Simulation summary

monoclinic TaPtSe<sub>3</sub>Te (Cm), Nb at the Ta position, dopant: Nb, 16.7% by r2SCAN+D3(BJ) => a-axis lattice constant 14.00 angstrom, unit cell dimension b 3.640 angstrom, c-axis length 6.158 angstrom, average of the 8 shortest interatomic distances from the doping site 2.767 angstrom, change in cell volume per atom -0.052 %
trigonal Cd<sub>4</sub>HgZn<sub>3</sub>Se<sub>8</sub> (P3m1) by r2SCAN meta-GGA => a-axis lattice constant 4.201 angstrom, c-axis length 27.83 angstrom
L12 TiCo3 (Pm-3m), Ge substituting for Ti, 25% Ge by r2SCAN meta-GGA (remark: doubtful) => a-axis lattice constant 3.597 angstrom, average of the 12 shortest interatomic distances from the doping site 2.528 angstrom, change in cell volume per atom 0.869 %
orthorhombic RbAgH<sub>2</sub>Br<sub>4</sub> (I222) by r2SCAN meta-GGA => a-axis lattice constant 6.306 angstrom, unit cell dimension b 8.098 angstrom, c-axis length 8.778 angstrom
tetragonal LaRu<sub>2</sub>In<sub>2</sub>B (P4/mmm) by r2SCAN meta-GGA => a-axis lattice constant 4.310 angstrom, c-axis length 6.060 angstrom, mass density 8.578 g/cm³, mean NN distance 2.480 angstrom, average distance d<sub>avg</sub> from In to the 6 nearest atoms 2.804 angstrom
tetragonal PdNi<sub>2</sub>Sn (P4/mmm), In at the Sn position, dopant: In, 12.5% by r2SCAN meta-GGA => a-axis lattice constant 3.850 angstrom, c-axis length 3.712 angstrom, average of the 12 shortest interatomic distances from the doping site 2.702 angstrom, change in cell volume per atom 0.022 %
Y2Cu2Ga (Cmmm) by r2SCAN meta-GGA => a-axis lattice constant 4.066 angstrom, unit cell dimension b 13.52 angstrom, c-axis length 3.624 angstrom, mass density 6.245 g/cm³, mean NN distance 2.682 angstrom, minimum interatomic distance 2.466 angstrom
orthorhombic Pt<sub>3</sub>Ni (Pmmm) by GGA-PBEsol => a-axis lattice constant 2.723 angstrom, unit cell dimension b 3.769 angstrom, c-axis length 5.464 angstrom
tetragonal CoPtNi<sub>2</sub> (P4mm), Al at the Pt position, 1 in every 8 substituted by r2SCAN meta-GGA => a-axis lattice constant 2.588 angstrom, c-axis length 7.089 angstrom, average of the 12 shortest interatomic distances from the doping site 2.600 angstrom, change in cell volume per atom -0.844 %
rutile vanadium(IV) oxide (P4<sub>2</sub>/mnm), Cd at the vanadium position, 1 in every 8 substituted by r2SCAN meta-GGA => a-axis lattice constant 4.638 angstrom, c-axis length 2.945 angstrom, average of the 6 shortest interatomic distances from the doping site 2.193 angstrom, change in cell volume per atom 8.431 %
orthorhombic molybdenum diphosphide (MoP<sub>2</sub>) (Cmc2<sub>1</sub>) by r2SCAN meta-GGA => a-axis lattice constant 3.163 angstrom, unit cell dimension b 11.20 angstrom, c-axis length 5.001 angstrom; vs observed: a = 3.145, b = 11.184, c = 4.984 Å (X-ray powder diffraction, on the paper's own axes)
tetragonal GaBi<sub>2</sub> (I4/mmm) by r2SCAN meta-GGA => a-axis lattice constant 3.815 angstrom, c-axis length 11.75 angstrom, mass density 9.474 g/cm³, mean NN distance 3.063 angstrom, minimum interatomic distance 3.046 angstrom
Ga4NPAs2 (I-42m), Ge substituting for Ga, 1 in 16 by r2SCAN meta-GGA => a-axis lattice constant 5.355 angstrom, c-axis length 10.52 angstrom, mean nearest-neighbor distance d<sub>NN</sub> of the dopant site 1.997 angstrom, change in cell volume per atom 0.559 %
tetragonal Sr<sub>2</sub>HFCl<sub>2</sub> (P-4m2), Br at the Cl position, 1 in every 16 substituted by HSE06 hybrid DFT => a-axis lattice constant 4.138 angstrom, c-axis length 7.001 angstrom, average of the 9 shortest interatomic distances from the doping site 3.211 angstrom, change in cell volume per atom 0.702 %
3C-metallic silver, substitutional Rh dopant, 1 in every 27 substituted by r2SCAN meta-GGA => a-axis lattice constant 4.091 angstrom, average of the 12 shortest interatomic distances from the doping site 2.868 angstrom, change in cell volume per atom -0.871 %
monoclinic Ru<sub>2</sub>Pt<sub>5</sub>AgAl<sub>7</sub> (Cm) by r2SCAN meta-GGA => a-axis lattice constant 6.897 angstrom, unit cell dimension b 3.982 angstrom, c-axis length 19.13 angstrom